Computed values

Within DD-RSH-CAM with spin-orbit coupling, YIn3Se6 (space group R3) is found to have a calculated lowest direct band-to-band transition energy minus band gap in DD-RSH-CAM of 0.10 eV. monoclinic GaIrV$_2$O$_8$ (space group C2/m, monoclinic) was studied in r²SCAN+U, where its volume per atom equals 12 Å3/atom. Within RPBE, the trigonal Zr$_{13}$Hg$_6$N$_8$(0001) surface (space group P$\bar{3}$m1, trigonal) (remark: on (0001), next to Hg) is found to have a dissociative chemisorption energy of H$_2$O with fragments on neighbouring sites at the RPBE level of 1.05 eV. monoclinic HfRe$_2$N$_6$ (space group C2/m, monoclinic) was studied in r²SCAN+rVV10, where its magnetization M equals 0.0 μB/atom. Within r2SCAN meta-GGA, α-quartz GeO$_2$ is found to have a ρ of 4.26 g cm⁻³, a formation energy with respect to competing phases of 58 meV atom⁻¹ and a crystal binding energy relative to isolated atoms of 4.95 eV per atom. In experiments on it, the density is 4.25 g/cm³ (hexagonal, 298 K) and the cohesive energy is 4.9094 eV per atom (hexagonal, 0 K). Within r2SCAN meta-GGA, trigonal Ga$_2$Al$_4$O$_9$ (space group P$\bar{3}$c1, trigonal) is found to have a B$_0$ of 249 GPa. Within r2SCAN meta-GGA, the tetragonal V$_6$TcRh(213) surface (space group I4/mmm, tetragonal) is found to have a surface formation energy of 3.3 J/m². Ac4Be3O9 (space group R32) was studied in r2SCAN meta-GGA, where its ρ equals 8.02 g cm⁻³, its formation energy with respect to competing phases equals 47 meV atom⁻¹ and its crystal binding energy relative to isolated atoms equals 6.51 eV per atom. Within r2SCAN meta-GGA, monoclinic ordered MnGe$_{0.5}$Si$_{0.5}$ (space group P2$_1$, monoclinic) is found to have a maximum on-site magnetic moment of 2.38 Bohr magnetons, a magnetisation μ$_{0M}$ of 0.98 T, a spin polarization ratio at the Fermi energy (absolute value) of 32 % and a min(E$_{non}$-FM) − E$_{FM}$ of 28 meV per magnetic atom. Experimentally, MnGe0.5Si0.5 (alloy, B20 cubic chiral, P213) has a saturation moment per atom of 0.5 μB (high-field magnetization). Within HSE06 hybrid DFT, a V$_{O}$ (q = 0) center in trigonal GaZrAsO$_6$ (space group P312, trigonal) (under oxygen-rich conditions) is found to have an energy of formation of 4.1 eV. tetragonal ordered Ga$_{0.8}$Al$_{0.2}$N (space group I$\bar{4}$m2, tetragonal) was studied in HSE06 hybrid DFT, where its calculated band-gap energy equals 3.4 eV. When Ga0.8Al0.2N (alloy, P63mc) is measured, the optical gap is 3.88 eV (film, 298 K, n-type, on sapphire, transmission cut-off near 320 nm, optical transmission). Within r²SCAN+rVV10, monoclinic Rb$_3$Hf$_2$I$_7$ (space group C2/c, monoclinic) is found to have a volume per atom of 39 Å3/atom. Within r2SCAN meta-GGA, monoclinic KCr$_{15}$S$_{24}$ (space group P2/m, monoclinic) is found to have a calculated band-gap energy of 0.0 eV. Within RPBE, the hexagonal Sc$_2$CSe(10$\bar{1}$0) surface (space group P6$_3$/mmc, hexagonal) (remark: on (10−10), N next to Sc, H to C and Sc) is found to have a RPBE energy barrier for dissociative chemisorption of NH$_3$(g) of 0.01 eV, a dissociation barrier of adsorbed NH$_3$ (RPBE) of 0.75 eV and a transition-state energy E$_{TS}$ for dissociative adsorption of NH$_3$ with the RPBE functional of 0.01 eV. CeBiMg2Mo6O24 (space group P21) was studied in r2SCAN meta-GGA, where its E$_{form}$ equals -2.3 eV per atom. Within r²SCAN+rVV10, cubic N$_2$O$_4$ (space group Im$\bar{3}$, cubic) is found to have a ρ of 2.09 g cm⁻³, a formation energy with respect to competing phases of -65 meV atom⁻¹ and a crystal binding energy relative to isolated atoms of 3.73 eV per atom. In experiments on it, the density is 1.979 g/cm³ (solid, 78 K).